1. KTm2PS2 [No. 164]: r2SCAN formation energy -2.1 eV per atom
2. CaLu$_{2}$Po$_{4}$ [Cmmm]: r²SCAN+rVV10 net magnetic moment 0.0 μB per atom
3. Sr$_{2}$Bi$_{2}$IBr [P4mm]: r²SCAN, from the optical spectrum plasma energy of the free electrons 5.16 eV
4. BaBC$_{3}$N$_{3}$ [R$\bar{3}$c], gap: HSE06, wavelength: 589, thickness: 500: r²SCAN with independent particles and HSE06's gap electronic permittivity by independent particles 4.23
5. Na$_{3}$YHg$_{4}$ [Im$\bar{3}$m]: r2SCAN density 8.05 g/cm³, cohesive energy 1.44 eV/atom, states at Fermi level 0.778 per eV per atom
6. CaZn$_{2}$N$_{2}$ [P$\bar{3}$m1]: r2SCAN density 5.39 g/cm³, energy above competing phases -95 meV/atom, cohesive energy 3.47 eV/atom
7. TaBeB [P6$_{3}$/mmc]: the learned potential PET-MAD, at its own relaxed structure and not DFT's volume in a learned potential, at its own relaxed structure 9.87 Å³ per atom, formation energy in a learned potential, at its own relaxed structures -0.648 eV per atom, energy above rivals in a learned potential, at its own relaxed structures 20 meV per atom
8. triazine-based graphitic carbon nitride [P$\bar{6}$m2]: r²SCAN+rVV10 net magnetic moment 0.0 μB per atom
9. NaZnGaN2 [P3m1]: r2SCAN density 5.03 g/cm³, energy above competing phases 24 meV/atom, cohesive energy 3.30 eV/atom
10. NiCd4 [Im-3m]: r2SCAN resistivity at 300 K 23 μΩ cm
11. Hf$_{2}$Nb$_{3}$H$_{3}$ [P4/nmm]: r2SCAN root-mean-square Fermi velocity 4.26 10⁵ m/s, ratio of the middle to the lowest plasma frequency 2.8
12. LiCl$_{3}$ [Pnma]: a learned potential, harmonic, on a structure that the potential relaxed and DFT didn't lowest optical phonon at Γ (negative if imaginary) by a learned potential -34 cm⁻¹, highest phonon at Γ without the LO shift by a learned potential 554 cm⁻¹, lowest phonon among the waves that double the cell (negative if imaginary) by a learned potential -36 cm⁻¹, most imaginary phonon (negative, or 0 if there is none) by a learned potential -36 cm⁻¹, top of the phonon spectrum by a learned potential 554 cm⁻¹
13. YCu$_{2}$ [P6/mmm]: r2SCAN volume 18 Å³ per atom [experiment: YCu2 (Imma): volume = 18.07 Å³/atom (diffraction)]
14. Ba$_{2}$Nb$_{3}$O$_{7}$ [P4/mmm]: r2SCAN density 6.76 g/cm³, energy above competing phases 4 meV/atom, cohesive energy 6.58 eV/atom, states at Fermi level 0.22 per eV per atom
15. Hg$_{3}$AsS$_{4}$Cl [P6$_{3}$mc]: r2SCAN density 6.17 g/cm³, energy above competing phases 11 meV/atom, cohesive energy 2.26 eV/atom
16. Mg2SnO4 [P4122]: HSE06 calculated least direct gap 4.91 eV, density 4.78 g/cm³, energy above competing phases -20 meV/atom [experiment: Mg2SnO4 (Fd-3m): density = 4.74 g/cm³]
17. KCO$_{2}$(NO$_{3}$) [Cm]: r2SCAN volume 16 Å³ per atom
18. Nb$_{2}$Mo$_{2}$O$_{11}$ [C2]: r²SCAN, of the electrons alone, at long wavelengths birefringence 0.229, refractive index 2.237
19. Ce$_{4}$PdTl$_{12}$ [Im$\bar{3}$m]: r2SCAN formation energy -0.4 eV per atom
20. CsScCl$_{3}$ [P6$_{3}$/mmc]: r2SCAN formation energy -2.3 eV per atom
21. KGe$_{2}$H [P6$_{3}$mc]: r2SCAN formation energy -0.2 eV per atom
22. KAgO$_{2}$ [Cmcm]: HSE06 calculated least direct gap 3.06 eV
23. Ni$_{3}$Si$_{7}$P$_{10}$ [Pmm2]: a learned potential, at 300 K with vibrations, on a structure that the potential relaxed and DFT didn't volume at 300 K with vibrations by a learned potential 17.25 Å³ per atom
24. LaBi$_{3}$ [Pm$\bar{3}$m]: PBEsol density 10.57 g/cm³, states at Fermi level 0.57 per eV per atom
25. tin tungstate [Pc]: HSE06 calculated band gap 3.3 eV [experiment: SnWO4 (β, P213): optical gap = 2.91 eV (powder, microcubes)]
26. ScAlB$_{4}$ [P6/mmm], pH: 7: a Pourbaix diagram (r²SCAN, with tabulated energies of ions and oxides) driving force to decompose in water at pH 7 and 1.23 V 6.94 eV per atom, share of its atoms other than O and H that dissolve or leave as gas at pH 7 and 1.23 V 67 %, volume of the solids with oxygen that it turns into at pH 7 and 1.23 V, over its own 1.4
27. LiSnI$_{3}$ [Imm2]: HSE06 calculated band gap 1.9 eV
28. RaAsS$_{3}$ [C2/m]: r²SCAN+rVV10 density 4.72 g/cm³, energy above competing phases 11 meV/atom, cohesive energy 3.93 eV/atom
29. SrLaTl$_{2}$As$_{3}$ [P2$_{1}$/m]: r²SCAN+rVV10 volume 30 Å³ per atom
30. Sr5Cd2Se7 [C2/m]: r²SCAN+rVV10 net magnetic moment 0.0 μB per atom
31. MoSiN$_{2}$S [P3m1]: r2SCAN calculated band gap 2.1 eV
32. NbBO4 [I41/amd]: the Bethe-Salpeter equation (on r²SCAN's bands) binding energy of the lowest singlet exciton by the Bethe-Salpeter equation 0.525 eV, height of the first bright exciton above the lowest singlet 0.000 meV, total oscillator strength of the first bright exciton 0.40 per nm³, best-polarised oscillator strength of the first bright exciton 1.2 per nm³, height of the lowest singlet exciton above the lowest triplet 96.7 meV